Calculated properties

Calculations on rhombohedral RuNiSi4 [R-3m, no. 166] (under 5 GPa) with PBE yield a volume of 13.9 Å3/atom.
Calculations on tetragonal HfZr3O8 [P-4m2, no. 115] with r²SCAN yield a volume of 11.2 Å3/atom.
With PBE, we obtain for GeSi3O8 [C2/m] (-2.4% biaxial strain in the (001) plane) a volume of 8.3 Å3/atom.
With MACE-MPA-0 (machine-learned potential), we obtain for Co2NiGe2Si [P3m1] (remark: doubtful: it relaxed to a cell whose proportions differ from the given one's by over 8%) a volume of 12.4 Å3/atom.
With SevenNet-0 (machine-learned potential), we obtain for TaNO [C2/m] a volume of 13.8 Å3/atom. Experiment gives it a volume of 13.51 Å³/atom (diffraction).
Calculations on trigonal CuTiS2 [P-3m1, no. 164] with PET-OMat-S (machine-learned potential) yield a volume of 15.4 Å3/atom.
With PET-OMat-S (machine-learned potential), we obtain for cubic BaLaNi2S6 [Fm-3m, no. 225] a volume of 19.5 Å3/atom.
Calculations on cubic Al3InAs4 [P-43m, no. 215] (uniaxial [110] strain of -0.5%) with r²SCAN yield a volume of 24.1 Å3/atom.
Calculations on rhombohedral PdNi [R-3m, no. 166] with PBEsol yield a volume of 12.7 Å3/atom.
With CHGNet 0.3.0 (machine-learned potential), we obtain for NaLiBa2As2 [P-62m] (-1.5% biaxial strain in the (10-10) plane) a volume of 28.9 Å3/atom.
With r2SCAN+D3(BJ), we obtain for trigonal CdZnSSe [P3m1, no. 156] a volume of 23.5 Å3/atom.
Calculations on EuAl2Si2 [P-3m1] (+1% uniaxial strain along [0001]) with PBE yield a volume of 21.4 Å3/atom. Experiment gives unstrained EuAl2Si2 (P-3m1) a volume of 21.98 Å³/atom (293 K, diffraction).